Compound	Space group	System	Method	Remark	Result	experiment
hexagonal KBaSb	P-62m, No. 189	-	DFT (r2SCAN)	-	volume per atom 41.0 Å³ per atom	-
Cs4BS2I3	P4/mmm	no spin	DFT (r2SCAN)	-	E_form -1.45 eV atom⁻¹	-
tetragonal YbY2O4Cl	P4/mmm, No. 123	-	the free ion's multiplets	-	μ_eff (free f ion, 300 K) 4.5 μB	-
orthorhombic CsCuZrSe3	Cmcm, No. 63	-	hybrid DFT (HSE06)	-	calculated direct band gap 1.00 eV	-
Be2H(NH2)Br2	C2	-	hybrid DFT (HSE06)	-	calculated energy band gap 6.42 eV	-
orthorhombic GdFeO3	-	-	DFT (r2SCAN)	-	maximum local moment m_max 6.85 μB; magnetisation μ_0M 0.00 T; energy by which FM order is favored over the best competing order -150 meV per magnetic atom	saturation magnetisation 0.0094 T (orthorhombically distorted perovskite)
orthorhombic Ca2SnS4	Pnma, No. 62	-	DFT (r2SCAN)	-	magnetic moment 0.00 μB/atom	-
orthorhombic LiLa4NiO8	Cmmm, No. 65	-	PBEsol+DMFT at 600 K	-	magnetic-ion contribution to the states at the poorer edge of that gap 45 %	-
tetragonal LiNiFe2O4	I-4m2, No. 119	-	DFT (r2SCAN)	the magnetic order is undecided	magnetic moment 0.00 μB/atom	-
WSi2N4	P63/mmc	-	hybrid DFT (HSE06)	-	calculated direct band gap 2.98 eV	-
hexagonal LiScAsH	P-6m2, No. 187	-	DFT (PBE)	-	energy above the convex hull of competing phases 131 meV atom⁻¹	-
orthorhombic GaPO4	Cmm2, No. 35	-	DFT (r2SCAN)	-	calculated energy band gap 5.49 eV	GaPO4 (P3121): band gap 7.1 eV